Computed values

BaPdF4 in I4/mcm, -2.25% biaxial strain in the (110) plane, other dimensions held; PBE; avg. NN distance r_NN: 2.099 Å; shortest Pd–neighbor distance in the first coordination shell: 1.987 Å; first-shell Pd bond distance (max.): 1.989 Å
Al3In5N8 in P1; HSE06@PBE (remark: doubtful: the cells may differ in a second way, such as a distortion that only some of them made, so their differences needn't come from the stated change); computed band gap: 1.84 eV
BiSbSe2Te, ultrathin sheet; HSE06@PBE; computed direct band gap: 1.658 eV
hcp Ta in P63/mmc; PET-OMat-S (machine-learned potential); lowest zone-center optical phonon frequency (negative if imaginary): -68.57 1/cm
CMoN2Nb2 in P-6m2; LDA; electronic DOS in a window of about ±0.2 eV centered on the Fermi energy: 0.306 states/eV per atom
magnesium tin nitride in P3m1; r2SCAN+D3(BJ) (remark: doubtful: so small a gap may close between the k-points); computed band gap: 0.04 eV; vs observed: MgSnN2 (alloy, Fm-3m): band gap = 2.3 eV
Cl6CsLi4Rb in C2/m, +1% biaxial strain in the (001) plane, other dimensions held; HSE06@PBE; computed band gap: 6.35 eV
MgSe2 in P6_3/mmc; HSE06; computed band gap: 0.71 eV